First-principles data

Calculations on KNaTa2O6 [R3] with MACE-MPA-0+D3(BJ) (machine-learned potential) yield a bulk modulus B of 74 GPa.
Calculations on the (11-20) surface of LiAlS2 [P3m1] (9.4 Å film) with HSE06@PBE yield an ionization energy of 6.72 eV.
With GGA-PBEsol, we obtain for H_i× in AlN (aluminum nitride) (48-atom supercell, N-rich conditions) a formation enthalpy of 2.66 eV.
Calculations on V_Ta× (site 2 of 2) in LuO8ScTa2 [C2] (24-atom simulation cell, with respect to the elemental phases) with r²SCAN yield a formation enthalpy of 17.73 eV.
With GGA-PBEsol, we obtain for the (1 0 0) surface of Ir6Ru [C2/m] (8.5 Å thick film) a computed bandgap of 0.00 eV.
Calculations on the (1 0 0) surface of GeNiPd [Pmn2_1] (5.8 Å thick film) with r²SCAN (remark: doubtful: it includes the strain energy of another functional's geometry) yield a surface formation energy of 1.43 J m-2.
Calculations on the (11-20) surface of In2NP [P3m1] (3.9 Å thick film) with LDA yield an electron affinity χ of 4.16 eV.
Calculations on the (11-20) surface of C2HfSi [R3m] (5.0 Å thick film) with WC (remark: doubtful: it includes the strain energy of another functional's geometry) yield a surface formation energy of 2.08 J m-2.
Calculations on the (100) surface of W4BO [I-4m2] (6.5 Å film) with GGA-PBE yield an average DOS within approximately ±0.2 eV of the Fermi level of 0.452 states/eV per atom.
Calculations on the (0001) surface of Au3La [P6_3/mmc] (9.4 Å thick film) with GGA-PBEsol yield a vacuum work function of 3.97 eV.
With HSE06@PBE, we obtain for the (0001) surface of SnO2 (tin dioxide) [P3_221] (10.6 Å thick film) a computed smallest valence-to-conduction band gap at the same k-point of 3.345 eV. Experiment gives bulk SnO2 (P42/mnm) a band gap of 3.6 eV (300 K, optical).
Calculations on As_Si (site 2 of 2) in AgBa2Si3 [Fddd] (1-in-12 replacement) with PET-OMat-S (machine-learned potential) yield a substitutional energy of -0.55 eV.
Calculations on BiSbSeTe2 [Pm] with MACE-MPA-0+D3(BJ) (machine-learned potential) yield a wavenumber of the lowest-lying optical phonon at the Brillouin zone centre (negative if imaginary) of 40.31 cm-1.
With GGA-PBE, we obtain for the (1 1 0) surface of Ag2Sr [Imma] (8.2 Å thick film) a surface formation energy of 0.69 J m-2.
With vdW-DF, we obtain for Be_Ga (next to 3 As and 1 P) in As2Ga3P [P3m1] (1-in-12 replacement) (remark: doubtful: it includes the strain energy of another functional's geometry) a substitutional energy of 0.61 eV.
Calculations on the (010) surface of Hf2TiN3 [Immm] (6.7 Å film) with r2SCAN+rVV10 (remark: doubtful: it includes the strain energy of another functional's geometry) yield a surface formation energy of 1.93 J m-2.
Calculations on the (100) surface of Mg4ZnO5 [C2/m] (8.6 Å film) with r²SCAN yield an electron affinity χ of 4.00 eV.
Calculations on AgAl2CuS4 [I-4] with rSCAN yield a hole eff. mass (directional harmonic avg.) of 1.051 m_0.
Calculations on Bi_Sn in Ge3Sn [P-6m2] (with 25% bismuth) with GGA-PBEsol yield a computed energy gap between occupied and unoccupied states of 0.000 eV.
With PBE+D3(BJ), we obtain for HfPtSe3Te [Pm] an enthalpy of formation of -0.71 eV atom⁻¹.
With PET-OMAD-S+D3(BJ) (machine-learned potential), we obtain for a two-dimensional (2D) nanosheet of rhombohedral molybdenum disulfide (2 layers thick) a cleaving energy of 0.91 J m-2.
Calculations on the (001) surface of Ti2SnGeO8 [Immm] (9.8 Å film) with r²SCAN yield an electron affinity χ of 5.64 eV.
With vdW-DF-cx, we obtain for rock-salt TaC [Fm-3m] an average DOS within approximately ±0.2 eV of the Fermi level of 0.317 states/eV per atom and an average Fermi velocity of 9.542 10⁵ m/s.
Calculations on the (100) surface of TiWO5 [Pmn21] (3.8 Å film) with GGA-PBE yield a nearest-neighbor distance averaged over all atoms of 1.779 Å, a film thickness measured between the outermost atomic centers of 3.143 Å and a shortest interatomic distance of 1.716 Å.